First-principles data

| crystal | symmetry | system | measured | theory | remark | static dielectric constant |
|---|---|---|---|---|---|---|
| B3 aluminum monophosphide | - | - | static permittivity 9.83 | DFT-PBEsol | - | 10.5 |
| aluminum chloride oxide | Pmmn | - | - | PBE+D3(BJ) | - | 6.7 |
| ordered ZnTe₀.₇₅Se₀.₂₅ | P4̄3m | - | - | DFT-PBEsol | doubtful | 11.6 |
| K2CaC2O6 | R-3m | -3% biaxial strain in the (10-10) plane | - | DFT-PBEsol | - | 6.7 |
| SbRb₃ | Fm3̄m | cell parameters taken from SbK₃ | - | DFT-PBE | doubtful | 14.3 |
| AlN | F-43m | - | AlN (F-43m): static permittivity 8.07 (film, from the ellipsometric dielectric function) | DFT (LDA) | - | 8.3 |
| alpha-trilithium nitride | - | - | static permittivity 6 (along c, infrared reflectivity) | DFT-PBEsol | doubtful | 11.0 |
| bismuth antimonate | Cmmm | +0.8% axial strain in the [010] direction | unstrained BiSbO4 (C2/c): static permittivity 20.1 (powder, dielectric measurement at 1 MHz) | DFT-PBE | - | 25.0 |
| lithium nitrate | R3̄c | - | - | DFT-PBEsol | - | 7.0 |
| YBi2O4Cl | P4/mmm | +1.5% uniaxial strain along [001] | - | DFT-PBE | - | 31.2 |
| ZnTeO₄ | F4̄3m | - | - | DFT-PBEsol | - | 6.4 |
| SiPN₃ | Amm2 | - | - | DFT-r2SCAN | - | 8.6 |
| trisodium orthovanadate | I4̄2m | - | - | DFT-PBE | - | 5.5 |
| Mo4Se5Te3 | Pm | -1% biaxial strain in the (001) plane | - | PBE+D3(BJ) | doubtful | 16.7 |
| SrCu₂O₂ | I4₁/amd | (001) plane strained biaxially by -0.8% | - | DFT-PBE | - | 14.7 |
| Mg₃PAs | Pmm2 | (001) plane strained biaxially by +1% | - | DFT-PBEsol | doubtful | 13.5 |
| calcium difluoride | Fm3̄m | shear strain of +2.25% between the [001] and [110] directions | unstrained CaF2 (cubic, Fm-3m): static permittivity 6.81 (single crystal, 300 K) | DFT-PBEsol | - | 8.0 |
| ordered AlSe₀.₅S₀.₅ | P6̄m2 | - | - | PBE+D3(BJ) | - | 8.3 |
| Rb4CdAsP | R3m | - | - | DFT-PBEsol | doubtful | 8.7 |
| HfTiZr₂O₈ | I4̄2m | (001) plane strained biaxially by +0.75% | - | DFT-PBEsol | - | 40.8 |
| lanthanum yttriate | P3m1 | under 10 GPa pressure | LaYO3 (Pnma): static permittivity 29 (film, La2O3 and Y2O3 combined 1:1) | DFT-PBEsol | - | 17.8 |
| SiC | P3m1 | -1.2% biaxial strain in the (10-10) plane | unstrained SiC (4H, P63mc): static permittivity 9.66 (300 K) | DFT-PBEsol | - | 10.5 |
| HfGeO4 | Cmmm | on the lattice of HfSiO4 | - | DFT-PBE | - | 18.5 |
| ScInN2 | P-3m1 | - | - | DFT-PBEsol | doubtful | 43.6 |